We ran MACE-MPA-0 (machine-learned potential) on TiPtAu (P4/nmm) and found that its volume is 16.6 Å³/atom. We ran DFT-PBEsol on Cs2CdBr (Cmcm) (remark: doubtful: two programs disagree under PBEsol) and found that its volume is 49.8 Å³/atom. When Pb3W2N6 (I4/mmm) is calculated with DFT-PBEsol, the volume is 15.1 Å³/atom. When K5AuBi2 (R-3m) is calculated with MACE-MPA-0+D3(BJ) (machine-learned potential), the volume is 36.7 Å³/atom. When ordered ZnS0.25Se0.75 (P-4m2) is calculated with DFT-PBEsol, the volume is 21.5 Å³/atom. We ran DFT-PBEsol on NiCuTe (F-43m) (-3% biaxial strain parallel to (001)) and found that its volume is 16.0 Å³/atom. We ran optB86b-vdW on NbIrCo (P63/mmc) (P = 12 GPa) and found that its volume is 13.4 Å³/atom. We ran HISS on Mg4Mn4Si3Ge (I4mm) ([110] axis strained uniaxially by +0.5%) (remark: not the ground state; doubtful) and found that its volume is 18.6 Å³/atom. We ran GFN1-xTB (tight binding) on In2GaN3 (P3m1) and found that its volume is 15.7 Å³/atom. We ran hybrid DFT (HSE06) on La2Y2PSbBi2 (P2/m) and found that its volume is 31.2 Å³/atom. When Rh5Cd (P4/mmm) ([110] axis strained uniaxially by -1.2%) is calculated with DFT (r2SCAN), the volume is 14.5 Å³/atom. When BaNb2F6 (P-31m) is calculated with hybrid DFT (HSE06), the volume is 15.1 Å³/atom. When CaZnOSe (P63mc) is calculated with hybrid DFT (HSE06), the volume is 18.9 Å³/atom. When CdGeP2 (P-4m2) is calculated with PET-OMat-S (machine-learned potential), the volume is 23.3 Å³/atom. When CdGeP2 (I-42d) is measured, the volume is 22.15 Å³/atom (diffraction). When rhombohedral boron nitride ([11-20] axis strained uniaxially by +2%) is calculated with rev-vdW-DF2, the volume is 9.0 Å³/atom. Experimentally, unstrained BN (F-43m) has a volume of 5.91 Å³/atom (diffraction). When PdCu2 (I4/mmm) is calculated with optPBE-vdW, the volume is 13.3 Å³/atom. When Cs2K2ZnP2 (R-3m) (+1.5% biaxial strain parallel to (11-20)) is calculated with DFT-PBEsol, the volume is 37.9 Å³/atom. When VRuF6 (R-3) is calculated with r2SCAN+rVV10, the volume is 11.8 Å³/atom. We ran DFT (r2SCAN) on TaNb2W3 (P4/mmm) and found that its volume is 16.8 Å³/atom. We ran PET-MAD-S 1.6 (machine-learned potential) on W2Ru6Al3Ga (I4mm) and found that its volume is 13.8 Å³/atom. We ran PET-MAD-S 1.6 (machine-learned potential) on ordered Mg0.75Zn0.25S (R-3m) and found that its volume is 17.3 Å³/atom. When YPdIn (P-62m) is calculated with DFT (r2SCAN), the volume is 21.8 Å³/atom. When Sr2TiAlO6 (Fm-3m) is calculated with DFT-PBEsol, the volume is 11.3 Å³/atom. When L21 NbRu2Al ([111] axis strained uniaxially by +1.5%) is calculated with DFT-PBEsol, the volume is 14.5 Å³/atom. Experimentally, unstrained NbRu2Al (Fm-3m) has a volume of 14.43 Å³/atom (diffraction).